Experiment gives Zn2Mo3O8 (P63mc) a volume of 11.00 Å³/atom (18 K, diffraction). r2SCAN predicts that Zn2Mo3O8 (P63mc) has an average volume per atom of 11.0 Å³ per atom. r2SCAN+rVV10 predicts that AgSr₂O₃ (No. 71) has an average volume per atom of 15.4 Å³ per atom. Experiment gives Ba2Mn2Sb2O (P63/mmc) a volume of 27.50 Å³/atom (diffraction). r2SCAN+rVV10 predicts that Ba2Mn2Sb2O (P63/mmc) has an average volume per atom of 27.1 Å³ per atom. r2SCAN predicts that In₂AuNa (No. 63) has an average volume per atom of 23.1 Å³ per atom. BEEF-vdW predicts that PbCdYb (No. 187) has an average volume per atom of 29.2 Å³ per atom. r2SCAN+rVV10 gives Pb₂SeO₃F₂ (No. 8) an average volume per atom of 16.1 Å³ per atom. r2SCAN gives InGa5 (I-4m2) an average volume per atom of 19.8 Å³ per atom. r2SCAN gives HgAg (No. 187) an average volume per atom of 19.9 Å³ per atom. r2SCAN gives BaF6 (Fddd) an average volume per atom of 17.2 Å³ per atom. r2SCAN gives InRh₂Sc (No. 123) an average volume per atom of 16.3 Å³ per atom. r2SCAN+rVV10 predicts that ordered GeTe₀.₅Se₀.₅ (No. 160) has an average volume per atom of 25.0 Å³ per atom. r2SCAN+rVV10 gives Tl4ZnBr2Cl4 (Pmn21) an average volume per atom of 29.6 Å³ per atom. r2SCAN predicts that In₈IrY₂ (No. 123) has an average volume per atom of 23.5 Å³ per atom. r2SCAN predicts that silver lanthanum molybdate (No. 82) has an average volume per atom of 13.9 Å³ per atom. r2SCAN predicts that Ba3Hf3O6(BO3)2 (P-62m) has an average volume per atom of 14.3 Å³ per atom. r2SCAN gives BeRh₂Si (No. 225) an average volume per atom of 11.5 Å³ per atom. r2SCAN+rVV10 predicts that Ca₂NiCN₃ (No. 47) has an average volume per atom of 13.7 Å³ per atom. r2SCAN predicts that LaScN2 (R-3m) has an average volume per atom of 14.8 Å³ per atom. r2SCAN+rVV10 gives CaAg2CdCl6 (R-3) an average volume per atom of 24.5 Å³ per atom. r2SCAN+rVV10 gives chlorine monofluoride (No. 14) an average volume per atom of 17.7 Å³ per atom. r2SCAN gives NaLi3I4 (Pmn21) an average volume per atom of 35.5 Å³ per atom. Measurements on BPO4 (P3121) find a volume of 9.48 Å³/atom (diffraction). r2SCAN+rVV10 gives boron phosphate (No. 14) an average volume per atom of 13.3 Å³ per atom. r2SCAN+rVV10 predicts that CuHoSb₂ (No. 129) has an average volume per atom of 22.2 Å³ per atom. r2SCAN+rVV10 gives In9Ta4F24 (P-3) (no spin) an average volume per atom of 18.5 Å³ per atom.